We ran rVV10 on C22H12S2 (#4) (at 4 GPa) and found that its atomic volume is 8.7 Å3/atom. Measurements on C22H12S2 (P21) at ambient pressure find a volume of 10.66 Å³/atom (293 K, diffraction).
We ran r²SCAN+rVV10 on CsCl-type IrAl (-0.75% isotropic strain within the (111) plane) and found that its computed energy gap is 0.00 eV.
When C24H16S2 (#14) (at 0.5 GPa) is calculated with r²SCAN+D3(BJ)-ATM, the CBM effective mass is 1.92 m_0.
We ran r²SCAN-L on fluorite-type SiO2 (Fm-3m) and found that its energy relative to the Pa-3 phase is 766.9 meV per atom.
We ran PET-OMAD-S (machine-learned potential) on TiAu6Sn (#12) (remark: without LO-TO splitting) and found that its highest optical phonon frequency at Γ is 191 cm-1.
When Nb3Al2 (#127) is calculated with PET-MAD-S 1.6 (machine-learned potential), the atomic volume is 17.1 Å3/atom.
We ran LDA on C10H10CuN2S8 (#2) and found that its average DOS within approximately ±0.4 eV of the Fermi level is 0.157 states/eV per atom.
We ran PBEsol on HfRh2P2 (#164) (lattice parameters set to HfCo2P2 values) and found that its average DOS within approximately ±0.2 eV of the Fermi level is 0.428 states/eV per atom.
When Mn5Ru (Amm2) is calculated with r²SCAN+rVV10, the average DOS within approximately ±0.2 eV of the Fermi level is 1.182 states/eV per atom.
We ran r2SCAN on CsNa2AgO2 (#139) (remark: doubtful) and found that its directional harmonic mean hole mass ⟨1/mh*⟩⁻¹ is 2.172 m_0.
When TaRuNiPt (Pmmm) is calculated with SevenNet-0 (machine-learned potential), the B0 is 253 GPa.
We ran r2SCAN on RbMnSb (P4/nmm) (remark: not the ground state) and found that its atomic volume is 33.1 Å3/atom. When it is measured, the volume is 31.60 Å³/atom (diffraction).
When PtAlNi (#156) is calculated with N12, the average DOS within approximately ±0.2 eV of the Fermi level is 0.712 states/eV per atom.
When Fe2NiIrGe8 (Immm) is calculated with PBEsol+DMFT, the maximum PM-phase persistent d-shell moment is 0.520 Bohr magnetons, the maximum equal-time d-shell moment is 1.696 Bohr magnetons and the quasiparticle mass renormalization is 1.592.
When Sr2AgCuS2F2 (#115) is calculated with evGW0@r²SCAN, the photon energy at which the absorption coefficient reaches 10 μm⁻¹ is 4.070 eV, the spectral reflectance at 589 nm is 15.31 %, the refractive index n (λ = 589 nm) is 2.286, the k at 589 nm is 0.000, the refractive index n (λ = 193 nm) is 2.549 and the k at 193 nm is 1.397.
We ran r2SCAN on Ba3Sc4O9 (#148) (-3% biaxial strain parallel to (0001), zero out-of-plane strain) and found that its strain energy is 30.00 meV per atom and its mean biaxial stress (tension positive) is -11.16 GPa.
We ran TM on Ti8C2N3 (#12) (+0.75% isotropic strain within the (001) plane) and found that its average DOS within approximately ±0.4 eV of the Fermi level is 0.523 states/eV per atom.
We ran r2SCAN on Ti4BC (Imma) (at 16 GPa) and found that its atomic volume is 12.6 Å3/atom.
When ordered Si0.5Ge0.4Sn0.1 (#44) is calculated with GFN1-xTB (tight binding), the atomic volume is 23.7 Å3/atom.
We ran HLE17 on Hf2Co3Zn (#164) and found that its computed energy gap is 0.00 eV.
When lithium bismuthate (LiBiO3) (#161) is calculated with r2SCAN, the CBM effective mass is 0.49 m_0.
When Pd5Mn2Sb (#139) is calculated with vdW-DF-cx, the average DOS within approximately ±0.2 eV of the Fermi level is 0.426 states/eV per atom and the maximum spin magnetic moment on a single atom is 3.883 Bohr magnetons.
When Pt3Ni4Ge4 (#156) (uniaxially strained by +2.4% along [0001]) is calculated with MACE-MPA-0 (machine-learned potential), the strain energy is 1.902 meV per atom and the uniaxial tensile stress (negative in compression) is 1.741 GPa.
When Nb2Se3 (#11) is calculated with MACE-MPA-0 (machine-learned potential), the atomic volume is 21.1 Å3/atom. In experiments on it, the volume is 20.02 Å³/atom (diffraction).